How well do first-principles methods describe CeBiTe (P4/nmm)?

Lattice constant c. Calculations give 9.142 Å with PBEsol. In the lab it is 9.472 Å (single crystal, 298 K, single-crystal X-ray diffraction).

Lattice constant a. Calculations give 4.413 Å with PBEsol. Measurements give 4.459 Å (single crystal, 298 K, single-crystal X-ray diffraction).